DFT results

We ran GGA-PBE on an isolated sheet of GeBiInTe₄ (remark: doubtful) and found that its ionization potential is 4.94 eV.
When KLaTi2O6 in Pmm2 is calculated with PBEsol+U (remark: doubtful), the hole effective mass (harmonic mean over directions) is 1.166 m₀.
We ran r2SCAN+rVV10 on MoTaS₂Te₂ in P-6m2 and found that its density of electronic states g(E) within roughly 0.2 eV on either side of the Fermi level is 0.575 states/eV per atom.
When Ti6IrAu in Pm-3 is calculated with GGA-PBEsol, the lattice parameter along the a axis is 4.994 Å, the D_calc is 9.019 g/cm^3 and the average distance from each atom to its closest neighbor is 2.542 Å.
When BaSrTi2S6 in P-6m2 is calculated with PET-OMAD-S (machine-learned potential), the heat of formation is -1.68 eV atom⁻¹.
When TiCaO₃ in Pm-3m (constrained to the PbTiO₃ lattice) is calculated with GGA-PBEsol, the lowest Γ-point phonon frequency excluding acoustic modes (imaginary reported as negative) is -180.9 1/cm, the mean clamped-ion dielectric constant is 6.398, the long-wavelength index of refraction (isotropic average) is 2.530 and the optical anisotropy Δn (n_e − n_o) is 0.000. As measured, unstrained TiCaO3 (Pnma) has an electronic permittivity of 5.7 (single crystal, infrared reflectivity fit). As measured, unstrained TiCaO3 (perovskite, Pnma) has a refractive index of 2.38 (at 589 nm, single value). As measured, unstrained TiCaO3 (perovskite, orthorhombic, Pnma) has a size of the birefringence of 0.002 (single crystal, at 589 nm).
When Y2O3 in P-421c (+0.8% biaxial strain in the (110) plane) is calculated with TPSS (remark: doubtful), the hole effective mass (harmonic mean over directions) is 2.982 m₀.
We ran GGA-PBEsol on InGaN₂ in P4/mmm and found that its elastic constant C33 is 303.0 GPa and its elastic constant C44 is 146.3 GPa.
We ran GGA-PBE on Li₆SiMoO₈ in Pm (+3% biaxial strain in (001), no Poisson relaxation) (remark: doubtful) and found that its electron effective mass is 6.22 m₀.
When TaWMoP3 in Cm is calculated with WC, the density of electronic states g(E) within roughly 0.2 eV on either side of the Fermi level is 0.499 states/eV per atom.
When InGa3Sb4 in Amm2 is calculated with r²SCAN, the lowest Γ-point phonon frequency excluding acoustic modes (imaginary reported as negative) is 36.53 1/cm.
When Al₂B₂N₃Sb in Amm2 is calculated with PET-OMAD-S (machine-learned potential), the average volume per atom is 14.2 Å3/atom.
We ran PBE+U on FeZnLiF₆ in P-31c and found that its magnetization M is 0.00 μB/atom.
We ran PET-OMAD-S (machine-learned potential) on AlGa₂InSb₄ in Cm and found that its modulus of rigidity (Hill average) is 23.72 GPa, its Young's modulus (Voigt–Reuss–Hill average) is 60.80 GPa, its Hill-averaged Poisson ratio is 0.281, its Vickers hardness H_V from an empirical formula is 3.582 GPa, its longitudinal acoustic velocity (polycrystalline average) is 3.837 km/s and its polycrystalline transverse sound velocity is 2.117 km/s.
When Mn₂LaGe₂ in I4/mmm is calculated with GGA-PBEsol, the lattice parameter along the a axis is 3.998 Å, the unit-cell edge length c is 10.92 Å, the D_calc is 7.499 g/cm^3 and the average distance from each atom to its closest neighbor is 2.557 Å. In experiments on it, a = 4.204, c = 10.996 Å.
When tetrataenite (FeNi) (+1% biaxial strain in (001), no Poisson relaxation) is calculated with EAM (force field) (remark: without LO-TO splitting), the highest phonon wavenumber at q = 0 (without LO–TO splitting) is 472 1/cm.
When AlLa₃N in Pm-3m (constrained to the Er₃AlN lattice) is calculated with GGA-PBEsol, the density of electronic states g(E) within roughly 0.2 eV on either side of the Fermi level is 0.496 states/eV per atom.
When ZnCdS₂ in P-4m2 is calculated with GGA-PBE, the lowest Γ-point phonon frequency excluding acoustic modes (imaginary reported as negative) is 69.87 1/cm.
We ran GGA-PBEsol on TiPbSr₂O₆ in P4mm and found that its hole effective mass (harmonic mean over directions) is 1.443 m₀.
We ran rev-vdW-DF2 on SnSb₂Se₂Te₂ in R3m and found that its lattice parameter along the a axis is 4.237 Å, its unit-cell edge length c is 40.16 Å, its D_calc is 6.187 g/cm^3, its average distance from each atom to its closest neighbor is 2.938 Å, its min. Se–1NN distance is 2.842 Å and its maximum first-shell bond length around selenium is 3.239 Å.
We ran PBE+D3(BJ) on SnCu₂P₂Cl₂ in Fmm2 (+2.4% uniaxial deformation along [001], cell otherwise fixed) and found that its density of electronic states g(E) within roughly 0.2 eV on either side of the Fermi level is 0.332 states/eV per atom, its E_strain is 1.202 meV/atom and its applied uniaxial stress (σ > 0 for tension) is 0.961 GPa.
We ran MACE-MPA-0 (machine-learned potential) on NiPdPt₂Si₄ in Pm and found that its average volume per atom is 14.4 Å3/atom.
When Ti₂GeO₆ in C222 (under uniaxial strain of +2.4% in the [100] direction) is calculated with GGA-PBEsol, the lattice parameter along the a axis is 5.795 Å, the lattice parameter b is 9.623 Å, the unit-cell edge length c is 6.100 Å, the D_calc is 2.581 g/cm^3, the average distance from each atom to its closest neighbor is 1.772 Å and the min. Ge–1NN distance is 1.744 Å.
We ran PW91 on cubic perovskite CoLaO₃ (under 1.5 GPa) and found that its magnetization M is 0.26 μB/atom. In the lab, CoLaO3 (phase not stated) shows a saturation moment per atom of 0.14 μB (film, 10 K, epitaxially strained on LSAT(111)).
We ran LDA on an isolated sheet of YTe₂I₂ and found that its calculated bandgap energy is 1.05 eV.
We ran PBE+D3(BJ) on AgP₂SbSe₆ in C2 and found that its calculated bandgap energy is 0.88 eV.
We ran LDA on Mg4SnSiO8 in P3m1 (+1.5% uniaxial strain along [0001], other dimensions held) and found that its calculated bandgap energy is 2.78 eV.
When Al₄TeSe₂S in P3m1 (strained +2.25% in shear between [1-100] and [11-20]) is calculated with HSE, the calculated minimum direct band gap is 2.020 eV.
When GeSi₂O₆ in C2 (+1.5% uniaxial deformation along [001], cell otherwise fixed) is calculated with GGA-PBE (remark: doubtful), the hole effective mass (harmonic mean over directions) is 3.889 m₀.
When WMo3SeTe7 in P3m1 (+1.5% biaxial strain in the (0001) plane) is calculated with r2SCAN+rVV10, the calculated minimum direct band gap is 0.687 eV.
We ran PBE+D4 on α-quartz SiO₂ in P3₂21 (under uniaxial strain of +2.4% in the [0001] direction) and found that its calculated bandgap energy is 5.73 eV. Experiment gives unstrained SiO2 (quartz, P3121) a band gap of 9.0 eV (approximate).
When a sheet of VNbS4 (+4% biaxial strain in its plane) is calculated with optB86b-vdW, the magnetization M is 0.24 μB/atom.